Computed values

epsilon-TaN (space group P-62m); r2SCAN+SOC; V/N: 11.3 A^3/atom [observed: volume 11.34 Å³/atom (diffraction)]
Pt-Ni-Al compound PtNi4Al5 (space group P4/mmm); OFR2; E_f: -0.71 eV per atom
Nb2WAu2 (space group I4/mmm); DFT-HSE06; V/N: 17.0 A^3/atom
Pb2ZnO2BrCl (space group Cm); r2SCAN+rVV10; E_f: -1.45 eV per atom
tin oxide SnO2 (space group C2/m); DFT-HSE06; E_f: -1.62 eV per atom [observed: SnO2 (tetragonal, P42/mnm): formation enthalpy -577.6 kJ/mol (298.15 K)]
AgLi2PS4 (space group I-42m); DFT-HSE06; V/N: 20.0 A^3/atom
strontium palladium iridium germanide SrPdIrGe2 (space group I-4m2); DFT-HSE06; DOS within ~0.2 eV of E_F: 0.476 states/eV per atom
chalcopyrite MgSiP2 (space group I-42d); DFT-r2SCAN; V/N: 20.8 A^3/atom [observed: volume 20.65 Å³/atom (diffraction)]
MoSi2-type Au2Al (space group I4/mmm), (110) plane strained biaxially by +3%, remaining dimensions unchanged; EAM (force field); strain energy E_s: 22.27 meV atom⁻¹; avg. in-plane stress (+ = tension): 6.332 GPa
ZnTa2O6 (space group Imm2); DFT-HSE06; E_f: -2.60 eV per atom
palladium zinc oxide Pd3ZnO6 (space group Cmmm); DFT-r2SCAN (remark: doubtful: the gap is so narrow that the bands may be inverted); harmonic average of the effective mass of holes over crystal directions: 1.260 m0
calcium ruthenium lead oxide CaRuPb2O6 (space group R-3); BLYP; E_f: -1.60 eV per atom
barium tin fluoride BaSnF6 (space group Fm-3m), +1.6% biaxial strain parallel to (001); DFT-HSE06; V/N: 24.4 A^3/atom
AuCu4Sn3 (space group Pmm2); DFT-PBEsol; E_f: 0.01 eV per atom
chromium nickel fluoride CrNiF6 (space group R-3); rMS-RPBEl; maximum site-projected spin moment: 1.941 μB
α-N (space group Pa-3), under 3 GPa pressure; rVV10; calculated energy gap: 6.51 eV [observed: N2 (Pa-3): optical gap 8.5 eV (film, 6 K, VUV absorption)]